Simulation summary

## Nb<sub>6</sub>Ti<sub>2</sub>Zr [C2/m, #12]
PET-MAD-S 1.6 (machine-learned potential) results
bulk modulus: 114 GPa

## CrMo<sub>2</sub>W [P4/mmm, #123], Fe<sub>Mo</sub>, sublattice concentration 1/16
GGA-PBEsol results
density of states within about 0.4 eV of the Fermi level: 0.744 states/eV per atom
spin polarisation near the Fermi level: 5.73 %
net spin moment of the cell: 3.014 μB
largest spin moment on one atom: 2.214 μB

## Al<sub>2</sub>GaB<sub>2</sub>N<sub>5</sub>(010) surface [Imm2, #44], 7.1 Å thin film
r²SCAN results
ionization potential: 4.20 eV

## NiAs-type TiSe [P63/mmc], Sc substituting for Ti, 1 in 18
r2SCAN+rVV10 results
substitution energy: -0.90 eV

## Ag<sub>4</sub>HfMg<sub>5</sub>(110) surface [P4/mmm, #123], 8.9 Å thin film
PET-OMAD-S (machine-learned potential) results
surface energy: 1.04 J/m2

## Fe3Al [Cmcm]
GGA-PBEsol results
magnetic moment: 1.59 μB/atom
expt.: Fe3Al (Fm-3m): saturation moment per atom 1.3 μB

## Ga<sub>3</sub>In<sub>3</sub>As<sub>2</sub>Sb<sub>4</sub> [Pmm2, #25], Zn<sub>Ga</sub> (site 1 of 3), sublattice concentration 1/6
GGA-PBEsol results
substitution energy: 0.39 eV

## AgFr<sub>2</sub>F<sub>6</sub> [Fm-3m, #225], Zn<sub>Ag</sub>, sublattice concentration 1/4
HSE results
remark: doubtful: a missing or small moment may come from starting with too little spin, or none
density of states within about 0.4 eV of the Fermi level: 0.313 states/eV per atom

## ZnRh<sub>3</sub>Ca<sub>2</sub> [R-3m, #166], neutral V<sub>Zn</sub>, supercell of 24 atoms
GGA-PBEsol results
density of states within about 0.4 eV of the Fermi level: 0.944 states/eV per atom

## Ca2ScAg3 [P4/mmm]
HSE results
density of states within about 0.4 eV of the Fermi level: 0.589 states/eV per atom

## HfSrP<sub>2</sub>O<sub>8</sub> [C2/m, #12], As<sub>P</sub>, sublattice concentration 1/6
r2SCAN+D3(BJ) results
substitution energy: 4.14 eV

## Sr3Ni [P6322]
GGA-PBEsol results
remark: doubtful: the average over energy may be far from the value at the Fermi level itself, and can even change the other way
density of states within about 0.4 eV of the Fermi level: 0.651 states/eV per atom

## PdPt<sub>2</sub>Se<sub>6</sub> [P-31m, #162]
r2SCAN+D3(BJ) results
density: 8.805 g/cm³
mean distance to the nearest neighbour: 2.513 Å
lattice constant a: 6.487 Å
lattice constant c: 5.022 Å
mean distance from Se to its 3 nearest neighbours: 2.517 Å

## SrN<sub>6</sub> [Fddd, #70], O<sub>N</sub> (3-fold site), sublattice concentration 1/36
PBEsol+D3(BJ) results
remark: doubtful: it includes the strain energy of another functional's geometry
substitution energy: -0.54 eV

## Hg2Zn5S4Se3 [Cm], neutral Hg vacancy (next to 1 S and 3 Se), 42-atom cell, from the pure elements
r2SCAN+D4+SOC results
remark: doubtful: it includes the strain energy of another functional's geometry
formation energy: 1.50 eV

## YFeAl4 [Pmma], (001) surface, 20.0 Å film
mBEEF results
density of states within about 0.2 eV of the Fermi level: 0.492 states/eV per atom

## PbTaSe<sub>2</sub> [Cmcm, #63]
rev-vdW-DF2 results
density of states within about 0.4 eV of the Fermi level: 0.407 states/eV per atom

## Pd<sub>2</sub>CaGeSi [P4/nmm, #129], neutral V<sub>Si</sub>, supercell of 40 atoms
HSE results
density of states within about 0.4 eV of the Fermi level: 0.358 states/eV per atom

## LaMg<sub>2</sub>Si<sub>2</sub> [I4/mmm, #139], neutral La<sub>Mg</sub>, 25-atom cell, μ<sub>i</sub> = μ<sub>i</sub>(pure element)
LAK results
remark: doubtful: it includes the strain energy of another functional's geometry
formation energy: 1.09 eV

## In<sub>2</sub>S<sub>3</sub> [Cm, #8], neutral V<sub>S</sub> (2-fold site), supercell of 35 atoms
DD-PBE0 results
theoretical widest gap near the Fermi level: 2.652 eV
theoretical gap between filled and empty levels: 2.652 eV
expt.: undoped In2S3 (beta, tetragonal, I41/amd): band gap 2.0 eV (single crystal, optical absorption)

## Al<sub>6</sub>C<sub>3</sub>N<sub>2</sub> [R-3m, #166], F<sub>N</sub>, sublattice concentration 1/8
optB88-vdW results
remark: doubtful: it includes the strain energy of another functional's geometry
substitution energy: 0.16 eV

## CaSn2Bi2 [Cmcm], (001) surface, 9.2 Å film
GGA-PBEsol results
work function: 3.78 eV

## ZnCdGe<sub>2</sub>O<sub>6</sub>(001) surface [C2/c, #15], 10.6 Å thin film
HSE results
theoretical smallest direct gap: 3.371 eV

## GaIn<sub>3</sub>As<sub>4</sub>(11-20) surface [P3m1, #156], 6.3 Å thin film
r²SCAN results
mean distance to the nearest neighbour: 2.557 Å
distance between the film's outermost nuclei: 4.806 Å
shortest distance between two atoms: 2.408 Å

## YTaN2O [Pmc21]
r2SCAN+rVV10 results
theoretical widest gap near the Fermi level: 1.808 eV
theoretical gap between filled and empty levels: 1.808 eV
expt.: YTaN2O (alloy, Pnma): band gap 2.1 eV (diffuse reflectance)

## CdI2-type PdTe<sub>2</sub>, Cd<sub>Pd</sub>, doped with 16.7% cadmium
rev-vdW-DF2 results
density of states within about 0.4 eV of the Fermi level: 0.509 states/eV per atom

## In<sub>2</sub>TeSe [P-3m1, #164], 2D form, thickness of 2 layers
evGW0@r2SCAN results
theoretical smallest direct gap: 2.178 eV

## Cu<sub>3</sub>CaS<sub>3</sub> [R-3, #148], neutral V<sub>S</sub>, 28-atom cell, μ<sub>i</sub> = μ<sub>i</sub>(pure element)
r2SCAN+rVV10 results
remark: doubtful: it includes the strain energy of another functional's geometry
formation energy: 2.24 eV

## GaIn<sub>4</sub>As<sub>4</sub>Sb [Imm2, #44]
HSE results
remark: doubtful: it includes the strain energy of another functional's geometry
formation energy: -0.32 eV/atom

## GaAl3AsP2Bi [Cm]
HISS results
theoretical band gap: 1.07 eV

## NiHf<sub>2</sub>As [P2<sub>1</sub>/m, #11]
HSE results
density of states within about 0.4 eV of the Fermi level: 0.428 states/eV per atom

## Pd [Fm-3m, #225], Re<sub>Pd</sub>, sublattice concentration 1/27
HSE results
density of states within about 0.4 eV of the Fermi level: 1.080 states/eV per atom